First-principles data

r2SCAN predicts that In6WO12 (space group R-3) (-1.2% uniaxial strain along [0001]) has a static dielectric constant of 36.0.

r2SCAN predicts that SrB<sub>2</sub>SiS<sub>6</sub> (space group P1) (on the lattice of BaB2SiS6) has a static dielectric constant of 12.6.

PBEsol predicts that BaSrTe2 (space group P4/mmm) has a static dielectric constant of 12.9.

PBEsol predicts that RbO<sub>2</sub>Cl (space group Cmcm) (+1% biaxial strain in the (001) plane) has a static dielectric constant of 6.8.

r2SCAN gives α-PbO2-type GeO<sub>2</sub> (+0.75% biaxial strain in the (001) plane) a static dielectric constant of 13.5. Measurements on unstrained GeO2 (P42/mnm) find a static permittivity of 14.5 (single crystal, in the basal plane, infrared reflectance).

r2SCAN gives K<sub>2</sub>Li<sub>2</sub>ThO<sub>4</sub> (space group C2/m) (-2.25% biaxial strain in the (001) plane, other dimensions held) a static dielectric constant of 9.5.

PBEsol gives InGa<sub>5</sub>Al<sub>2</sub>P<sub>8</sub> (space group R3m) (remark: doubtful) a static dielectric constant of 12.3.

r2SCAN+D3(BJ) predicts that Rb3ReO4 (space group I-42m) (on the lattice of Cs3ReO4) has a static dielectric constant of 13.0.

PBEsol gives Sb<sub>2</sub>O<sub>3</sub> (space group Fdd2) a static dielectric constant of 6.0. In experiments on Sb2O3 (phase not stated), the static permittivity is 12.8 (298 K, 1.5-2 kHz).

PBEsol predicts that Ga2AlBP4 (space group Amm2) (remark: doubtful) has a static dielectric constant of 12.2.

r2SCAN+D4 gives NaH<sub>3</sub>N<sub>3</sub>C<sub>3</sub>O<sub>3</sub>Cl (space group R3m) (-2.25% biaxial strain in the (0001) plane) a static dielectric constant of 4.0.

r2SCAN predicts that Mg2Zn2S3Se (space group Pm) (-1.6% uniaxial strain along [010]) has a static dielectric constant of 7.5.

PBEsol gives BaHgSe<sub>2</sub> (space group Amm2) (remark: doubtful) a static dielectric constant of 15.0.

PBEsol gives CuAgAl<sub>2</sub>Se<sub>2</sub>Te<sub>2</sub> (space group P1) (remark: doubtful) a static dielectric constant of 10.9.

r2SCAN gives brownmillerite Sr2In2O5 (space group Ima2) (+2.4% biaxial strain in the (100) plane, other dimensions held) a static dielectric constant of 15.4.

PBEsol gives Ba<sub>2</sub>AuAs (space group R-3m) (remark: doubtful) a static dielectric constant of 20.9.

PBEsol predicts that Ca<sub>2</sub>MgSbAs (space group Cmc2<sub>1</sub>) (remark: doubtful) has a static dielectric constant of 20.1.

r2SCAN+D3(BJ) predicts that Cs<sub>2</sub>RbAlCl<sub>6</sub> (space group Fm-3m) has a static dielectric constant of 7.4.

r2SCAN gives LiTlZrF<sub>6</sub> (space group P312) (-3% biaxial strain in the (0001) plane) a static dielectric constant of 9.3.

PBEsol predicts that CsRbGeBr<sub>3</sub>Cl (space group I4mm) (remark: doubtful) has a static dielectric constant of 29.9.

PBEsol gives Rb2SrSnTe4 (space group I-42m) (remark: doubtful) a static dielectric constant of 10.5.

PBEsol gives Zn2Mg2SeTe3 (space group R3m) (on the lattice of Cd2Mg2SeTe3) (remark: doubtful) a static dielectric constant of 11.0.

PBEsol gives NaLi2InP2 (space group P-3m1) (remark: doubtful: two programs disagree under PBEsol) a static dielectric constant of 45.2.

r2SCAN+D3(BJ) predicts that Ca<sub>2</sub>PdO<sub>4</sub> (space group Cmmm) has a static dielectric constant of 10.2.

r2SCAN predicts that LuMgNO (space group P4/mmm) (remark: doubtful) has a static dielectric constant of 43.2.

PBEsol gives Zr<sub>3</sub>GeO<sub>8</sub> (space group I-42m) (-2% biaxial strain in the (110) plane) a static dielectric constant of 24.9.

PBEsol gives LuScGe<sub>2</sub>O<sub>7</sub> (space group C2) a static dielectric constant of 12.6.

r2SCAN gives HfSi<sub>5</sub>C<sub>6</sub> (space group R3) (-3% biaxial strain in the (0001) plane) a static dielectric constant of 12.3.

r2SCAN+D3(BJ)-ATM gives LiNbO2 (space group P63/mmc) (-2% uniaxial strain along [11-20]) a static dielectric constant of 14.1.

PBEsol gives Ba<sub>2</sub>CdO<sub>3</sub> (space group P-3m1) a static dielectric constant of 35.7.

PBEsol gives wurtzite BeO (+1% uniaxial strain along [1-100]) a static dielectric constant of 7.2. When unstrained BeO (P63mc) is measured, the static permittivity is 7.35 (293 K, dielectric measurement at 2 MHz).

r2SCAN predicts that MgZnSeS (space group Cc) has a static dielectric constant of 7.7.